Simulation summary

Within PBE, Ta2WMoC4 (space group Amm2) is found to have a calculated Eg of 0.00 eV. Within SCAN, Pb2ZrSnO6 (space group Amm2) (-1% biaxial strain in the (100) plane) is found to have a calculated Eg of 3.05 eV. TiRuO4 (space group P-421m) ((100) in-plane biaxial strain of +1%, no out-of-plane cell relaxation) was studied in TPSS, where its calculated Eg equals 0.00 eV. Within WC, BeZn3O4 (space group I-42m) is found to have a calculated Eg of 1.73 eV. alpha-trisilicon tetranitride (space group P31c) (shear strain of +4.5% between the [1-100] and [0001] directions) was studied in GFN1-xTB (tight binding), where its calculated Eg equals 5.02 eV. As measured, unstrained Si3N4 (P31c) has an optical gap of 5.6 eV (powder, diffuse reflectance edge). Nb3MoS5Se3 (space group Cm) was studied in r²SCAN, where its calculated Eg equals 0.00 eV. Within PBE, SrMgS2 (space group R-3m) (uniaxial [11-20] strain of +1%) is found to have a calculated Eg of 2.64 eV. Within PBE, Si (space group Ia-3) (-1% biaxial strain in the (001) plane) is found to have a calculated Eg of 0.00 eV. Measurements on unstrained Si (BC8, Ia-3) find a band gap of 0.03 eV (direct). Within SCAN, LaGaAs2 (space group P3m1) (external pressure of 4 GPa) is found to have a calculated Eg of 0.00 eV. A nanosheet of GeSSe (strained +1.5% along both in-plane axes) was studied in HSE06, where its calculated Eg equals 0.91 eV. HfNb (space group R-3m) (lattice parameters set to TiNb values) was studied in PBE, where its calculated Eg equals 0.00 eV. When unstrained HfNb (phase not stated) is measured, the band gap is 0 eV (a metal, no gap). SnGeSb2Te5 (space group Cm) (uniaxial [001] strain of +2%) was studied in HSE03, where its calculated Eg equals 0.00 eV.